| crystal | space group | theory | V/N [Å^3/atom] | measured |
|---|---|---|---|---|
| ZnSnO3 | C2/m | DFT (PBE) | 12.8 | - |
| RuSn2 | I4/mcm | PET-OMat-S (machine-learned potential) | 20.1 | volume = 19.37 Å³/atom (diffraction) |
| WMo3N2 | Imm2 | DFT (PBE) | 12.2 | - |
| double perovskite LiBa2ReO6 | Fm-3m | SevenNet-l3i5 (machine-learned potential) | 14.0 | - |
| FeNi | P-6m2 | EAM (force field) | 11.3 | FeNi (P4/mmm): volume = 11.49 Å³/atom (diffraction) |
| zinc blende CdO | - | DFT (PBE) | 16.9 | CdO (Fm-3m): volume = 12.95 Å³/atom (diffraction) |
| CdZnO2 | Pmn21 | r2SCAN meta-GGA | 13.7 | - |
| RhAl3 | P4/mmm | WC | 15.1 | - |
| MnSnCl6 | R3 | rev-vdW-DF2 | 25.3 | - |
| GaScO3 | Cm | DFT (PBEsol) | 11.7 | - |
| alpha-WO3 | P4/nmm | r2SCAN meta-GGA | 13.9 | volume = 13.83 Å³/atom (diffraction) |
| AlInGa2Sb4 | P-42m | PET-OMAD-S (machine-learned potential) | 30.1 | - |
| SbAsNb2O8 | Pm | PBE+D3(BJ) | 15.1 | - |
| BaSrNiWO6 | F-43m | PET-OMat-S (machine-learned potential) | 13.3 | - |
| Hf2ZrC3 | C2/m | PET-OMat-S (machine-learned potential) | 12.7 | - |
| TiTaRu2 | Fm-3m | DFT (PBE) | 15.3 | - |